First-principles data

formula  space group  case  experimental value  theory  remark  result
O6Y3Zr  R-3  -  -  G₀W₀@r²SCAN  -  calculated G0W0 band gap 0.90 eV
LaYO2  R-3m  -  -  DFT-r2SCAN  -  bulk modulus 99 GPa
In6Se7  P21/m  -  -  r²SCAN+rVV10  -  elongation of the equilibrium crystal habit 1.06; Wulff shape flatness 1.29; fraction of the Wulff shape covered by the predominant {hkl} family 26 %; Wulff-averaged surface energy 0.424 J m⁻²; energy of formation for a particle 5 nanometres in size -0.555 eV atom⁻¹; Wulff crystal sphericity 0.91
AgIn3Sb2Te2  Cmm2  -  -  r²SCAN+rVV10  -  formation energy from the elements -0.23 eV atom⁻¹
Sr2MgTeO6  C2/m  (10-1) surface  -  r²SCAN+rVV10  -  γ_surf 1.63 J m⁻²
trirutile MgO6Ta2  -  substitutional iron impurity at the magnesium site  -  the study of a defect in HSE06 (in r²SCAN's lattice)  -  donor level below the CBM (HSE06) 2.05 eV; acceptor transition level of the defect above the valence band maximum (HSE06) 4.39 eV; deepest defect energy level above the VBM or below the CBM, whichever is closer (DFT-HSE06) 2.05 eV
Ba12Sr3CaTi16O48  I4mm  -  -  r²SCANh  -  total magnetic moment per atom 0.00 μB/atom
Hf5BN4  I4/m  -  -  r²SCAN+rVV10  -  elongation of the equilibrium crystal habit 1.03; Wulff shape flatness 1; Wulff-averaged surface energy 2.09 J m⁻²; energy of formation for a particle 5 nanometres in size -1.567 eV atom⁻¹; Wulff crystal sphericity 0.84
ordered Mn3Sn0.125Si0.875O4F2  Cm  -  -  r²SCAN+U  -  mass density 4.16 g cm⁻³; signed distance to the hull of all other phases (positive above) 17 meV per atom
Ag2BaS4Si  I222  -  -  DFT-r2SCAN  -  G-modulus 18 GPa; E-modulus 49 GPa
warwickite-type BGaMgO4(210) surface  -  -  -  DFT-r2SCAN  -  VBM depth below vacuum 6.39 eV
Pr3ErO6  Ia-3  -  -  DFT-r2SCAN  -  formation energy from the elements -3.66 eV atom⁻¹
AgLaO2  R-3m  -  -  DFT-HSE06  -  calculated bandgap energy 4.21 eV
Cu2K2S4Th  C2/m  -  band gap 2.17 eV (optical measurement)  DFT-HSE06  -  calculated direct gap E_g^dir 2.09 eV; mass density 4.45 g cm⁻³; signed distance to the hull of all other phases (positive above) 2 meV per atom
LiHf2N3  Cmcm  (110) surface  -  DFT-r2SCAN  -  γ_surf 1.30 J m⁻²
orthorhombic O12W3Y2  -  -  -  DFT-r2SCAN  -  G-modulus 17 GPa; E-modulus 44 GPa
AlBCu2Se4  I-4  -  -  derived from HSE06, and from the study of doping limits (r²SCAN, against HSE06's band edges)  -  Fermi energy range ΔE_F between the two doping limits 1.27 eV
Al2Ca3O6  P1  -  -  DFT-r2SCAN  -  bulk modulus 68 GPa
KPtSb2(110) surface  Cmcm  -  -  r²SCAN+rVV10  -  γ_surf 0.48 J m⁻²
Gd3O6Y  R-3  -  -  DFT-r2SCAN  without LO-TO splitting  highest phonon wavenumber at q = 0 (without LO–TO splitting) 605 1/cm
AsNa16Rb8Sb7Se32(100) surface  I-42m  -  -  DFT-r2SCAN  -  γ_surf 0.27 J m⁻²
Co2TaAl  Fm-3m  (331) surface  -  DFT-r2SCAN  -  γ_surf 3.02 J m⁻²
Ge23MnN24V72  Fmm2  -  -  DFT-PBEsol  -  formation energy from the elements -0.84 eV atom⁻¹
LiNbO3-type MgO3Ti  -  neutral vacant oxygen site  -  DFT-r2SCAN  -  change in net magnetic moment per vacancy 0.00 Bohr magnetons
In2Se3Zr  P21/m  -  -  DFT-r2SCAN  -  volume per atom 28.5 Å^3/atom
Mn5Ge  Cmmm  -  -  DFT-r2SCAN  the magnetic order is undecided  total magnetic moment per atom 0.00 μB/atom
CdI2O2Pb2  C2/m  -  -  r²SCAN+rVV10  -  formation energy from the elements -1.10 eV atom⁻¹
betaII-FeLi2O4Si  -  oxygen interstitial  -  r²SCAN+U  -  binding energy E_b of one inserted O atom -0.43 eV; relaxation volume of one O interstitial 17.2 Å^3; total magnetic moment of the cell with one extra O atom relative to the pristine cell 0.00 Bohr magnetons; absolute value of the volume change upon addition of a single oxygen atom 17.19 Å^3
GaNa3S3(110) surface  P21/c  -  -  DFT-r2SCAN  -  γ_surf 0.34 J m⁻²
F5NaZn2  Cmcm  -  -  r²SCAN+rVV10  -  volume per atom 12.4 Å^3/atom
wurtz-stannite Ag2CdS4Si  -  -  -  the study of doping limits (r²SCAN, against HSE06's band edges)  -  p-type doping limit above the VBM 0.15 eV; n-type doping limit below the conduction band minimum 0.87 eV
Y3ZrN4  Cmmm  neutral N vacancy, N-rich  -  DFT-r2SCAN  -  E_f 4.25 eV